Within PBEsol+DMFT, 1T-NbS2 [P-3m1] (-1% uniaxial strain along [0001]) is found to have a largest lasting moment of a d shell in the paramagnet of 0.161 μB, a largest instantaneous moment of a d shell of 1.674 μB and a mass enhancement of the quasiparticles of 1.113.
Tl2CdSiS4 [I-42m, no. 121] was studied in PBEsol, where its volume equals 24 Å³ per atom.
Hf3C2Sb [P63/mmc, no. 194] was studied in BEEF-vdW, where its density of states within about 0.4 eV of the Fermi level equals 0.342 states/eV per atom.
BaLa2O4 [Cmcm, no. 63] (+1.5% uniaxial deformation along [100]) was studied in SCAN, where its calculated band gap equals 3.1 eV.
Within r2SCAN, Sc5C [R-3m] (+4.5% shear strain between [11-20] and [1-100]) is found to have a density of states within about 0.2 eV of the Fermi level of 1.356 states/eV per atom, an energy relative to the unstrained cell of 5.999 meV/atom and a shear stress of 1.965 GPa.
Within HSE06, AgSnGaF6 [P3, no. 143] (-0.75% isotropic strain within the (0001) plane) is found to have a calculated band gap of 5.0 eV.
Within r2SCAN, TaW3Ni2 [Cmmm, no. 65] is found to have a bulk modulus of 268 GPa.
CsGeO6Cl [P312, no. 149] (-1.6% uniaxial deformation along [11-20]) was studied in PBEsol (remark: doubtful), where its hole mass (harmonic mean over directions) equals 4.956 m_e.
Within AM05, Mo4Cr3WMn4In4 [P-43m, no. 215] is found to have a calculated band gap of 0.0 eV.
As measured, GeSe (Pnma) at ambient pressure has a bulk modulus of 37.9 GPa. rock-salt GeSe [Fm-3m] (at 2 GPa) was studied in r2SCAN+rVV10, where its bulk modulus equals 73 GPa.
Within HLE17, HfTiZr2Se8 [C2] (on the lattice of HfTiZr2S8) is found to have a density of states within about 0.4 eV of the Fermi level of 0.201 states/eV per atom.
Within GLLB-SC, ordered CuGa2S3I0.5Br0.5 [P1, no. 1] is found to have a calculated smallest direct gap of 2.278 eV.